DFT results

formula; symmetry; case; functional; remark; result; experiment
TaNbCr4; F-43m; -; optB88-vdW; -; density of states within about 0.4 eV of the Fermi level 1.137 states/eV per atom; -
Li4Nb3Mn3Te2O16; Cm; -; r2SCAN; not the ground state; largest spin moment on one atom 4.101 μB; -
tetragonal magnesium fluoride; -; (100) slab, thickness t = 4.6 Å; PBEsol; -; electron affinity 2.95 eV; -
In4GaAs5; Imm2; -; MACE-MPA-0+D3(BJ) (machine-learned potential); -; energy of formation -0.20 eV/atom; -
Li3Ag; P63/mmc; (0001) slab, thickness t = 11.6 Å; PBEsol; -; density of states within about 0.2 eV of the Fermi level 0.506 states/eV per atom; -
WSTe; -; sheet; r²SCAN+D3(BJ); doubtful; electron affinity 4.54 eV; -
SnSSe; P3m1; -; SCAN; -; "computed widest gap near the Fermi level 0.616 eV; computed gap between filled and empty levels 0.616 eV"; SnSSe (alloy, P-3m1): band gap = 1.59 eV (nanostructure, diffuse reflectance)
HfTiGe2Te8; -; sheet; PBEsol0; -; computed band gap 1.74 eV; -